DFT results

In the lab, TaN (phase not stated) shows a formation enthalpy of -58.2 kcal/mol (298 K). According to PBE, TaN (tantalum(III) nitride) (P6_3/mmc) (remark: doubtful: it includes the strain energy of another functional's geometry) has a formation energy from the elements of -0.9 eV atom⁻¹.
At the PBEsol level, RuMo2Al (Fm-3m) shows a frequency of the lowest Γ-point optical mode (negative values denote imaginary frequencies) of -75.67 cm-1.
According to r2SCAN, CdCrTe2 (R3m) has a near-Fermi-level density of states (DOS, window half-width ≈ 0.2 eV) of 0.472 states/eV per atom, a mean Fermi velocity ⟨v_F⟩ of 3.673 10⁵ m/s, a spin polarisation of the electronic states near the Fermi level of 100 % and a highest spin magnetic moment among all atomic sites of 3.910 μ_B.
At the PBE level, ordered Zr0.25Ti0.75Si0.75Ge0.25 (Pm) (-1.5% biaxial strain in the (010) plane) shows a volume of 16 Å³ per atom.
At the vdW-DF level, ordered Mg0.75Cd0.25F2 (Cmmm) (remark: doubtful) shows a directionally averaged hole effective mass (harmonic mean) of 1.661 m_e.
According to WC, ordered Ga0.5Al0.5N (Pmn2_1) (+2.4% uniaxial strain along [100]) has an electron effective mass of 0.24 m_e.
At the MACE-MPA-0 (machine-learned potential) level, Co3Ni4Si4 (P3m1) shows a C44 of 50.89 GPa, a Poisson's ratio ν_H in the Hill approximation of 0.358, a longitudinal wave velocity of the polycrystalline aggregate of 6.383 km/s, a polycrystalline transverse sound velocity of 2.999 km/s and a Debye characteristic temperature from elastic data of 446.1 K.
According to PBEsol, a free-standing 2D crystal of PtSe2 (platinum(IV) selenide) (+1.5% biaxial strain in its plane) has an E_vac − E_CBM of 4.4 eV.
At the PET-OMat-S (machine-learned potential) level, Pb7S4Se3 (R3m) shows a bulk modulus B of 48 GPa.
At the BLYP level, Na6S5O (P31m) (-1% biaxial strain in the (0001) plane) shows a theoretical electronic band gap of 0.7 eV.
At the LDA level, CuO2 (Cmcm) (at 20 GPa) shows a near-Fermi-level density of states (DOS, window half-width ≈ 0.2 eV) of 0.761 states/eV per atom.
At the PBEsol level, ordered InP0.5Sb0.5 (P-4m2) (+2.4% shear strain between [100] and [001]) shows an average nearest-neighbor distance ⟨d_NN⟩ of 2.637 Å, a min. P–1NN distance of 2.592 Å and a maximum first-shell bond length around phosphorus of 2.604 Å.
According to PBE+U, Bi2V2O7 (Fd-3m) has a formation energy from the elements of -2.1 eV atom⁻¹.
Measurements on unstrained MnBi2Te4 (R-3m) find a = 4.331, c = 40.915 Å (powder X-ray diffraction refinement). According to PBE+D3(BJ), MnBi2Te4 (R-3m) (+3% uniaxial strain along [11-20]) (remark: not the ground state) has a unit cell dimension c of 39.93 Å, a mass density of 7.566 g/cm3, an average nearest-neighbor distance ⟨d_NN⟩ of 2.960 Å, a min. Mn–1NN distance of 2.865 Å, a maximum first-shell bond length around manganese of 2.921 Å and a strain averaged over the two transverse directions of -0.986 %.
At the PBEsol level, ordered In0.75Ga0.25P (P-43m) (remark: without LO-TO splitting) shows a top zone-centre optical mode of 327 cm-1.
At the r2SCAN+D3(BJ) level, ordered Ga0.5Al0.5Se0.5S0.5 (P3m1) shows a formation energy from the elements of -0.8 eV atom⁻¹.
According to PBE, cubic rubidium cadmium trichloride (Pm-3m) (remark: without LO-TO splitting) has a top zone-centre optical mode of 222 cm-1.
According to HSE06, ThTi2O6 (thorium titanate) (C2/c) (+1% uniaxial strain along [010]) has a theoretical electronic band gap of 4.9 eV.
According to SevenNet-l3i5 (machine-learned potential), LuVO3 (Pm-3m) has a volume of 11 Å³ per atom.
At the PBEsol level, NiN (F-43m) shows a C44 of 49.40 GPa, a Drude plasma energy ħω_p averaged over directions of 8.161 eV, a ρ_0λ averaged over transport directions of 4.096 10⁻¹⁶ Ω m², a Poisson's ratio ν_H in the Hill approximation of 0.440, a longitudinal wave velocity of the polycrystalline aggregate of 6.684 km/s and a polycrystalline transverse sound velocity of 2.188 km/s.
According to PBE, ordered YAl0.5Ga0.5N2 (Pm) (on the lattice of In2AlGaN4) has an average nearest-neighbor distance ⟨d_NN⟩ of 1.976 Å and an average nearest-neighbor distance at the 4-coordinate Y site of 2.184 Å.
At the r2SCAN level, In8WSSe6 (P3m1) (at 0.5 GPa) shows a near-Fermi-level density of states (DOS, window half-width ≈ 0.4 eV) of 0.232 states/eV per atom.
At the SevenNet-l3i5 (machine-learned potential) level, AgCu2Al2 (R3m) shows a formation energy from the elements of -0.1 eV atom⁻¹.
At the PBEsol level, ordered Ba0.5Sr0.5GeS3 (P-6m2) shows a formation energy from the elements of -0.9 eV atom⁻¹.
According to PET-OMat-S (machine-learned potential), TiWO5 (Pm) has a volume of 12 Å³ per atom.
According to PBEsol, ordered SnMoS0.5Se3.5 (P3m1) (remark: doubtful: it includes the strain energy of another functional's geometry) has a formation energy from the elements of -0.3 eV atom⁻¹.
As measured, GeO2 (P42/mnm) has a volume of 9.26 Å³/atom (diffraction). According to r2SCAN, GeO2 (germanium(IV) oxide) (P4_32_12) has a volume of 15 Å³ per atom.
According to PBEsol, Na2CaSnO4 (C2/m) (-0.8% biaxial strain in the (010) plane) has a maximum first-shell bond length around oxygen of 2.582 Å and an out-of-plane strain normal to (010) of 0.335 %.
At the PBE level, CuInTe2 (copper indium ditelluride) (C2/m) (+1% biaxial strain in the (100) plane, other dimensions held) shows an average nearest-neighbor distance ⟨d_NN⟩ of 2.852 Å, a min. In–1NN distance of 3.083 Å and a maximum first-shell bond length around indium of 3.123 Å.
At the PBE level, MnGa2S4 (manganese gallium sulfide) (I-4) (spins alternating (001) planes) (remark: doubtful: it includes the strain energy of another functional's geometry) shows a ΔE vs. FM start of -2.96 meV per Mn atom.
In experiments on Sn3N4 (γ, spinel, Fd-3m), the band gap is 1.6 eV (direct, approximate). At the PBE level, beta-tritin tetranitride (P6_3/m) shows a theoretical direct gap E_g,dir of 0.166 eV.
At the LDA level, ReO3-type tungstia (-0.8% biaxial strain in the (110) plane) (remark: doubtful) shows a frequency of the lowest Γ-point optical mode (negative values denote imaginary frequencies) of -321.9 cm-1.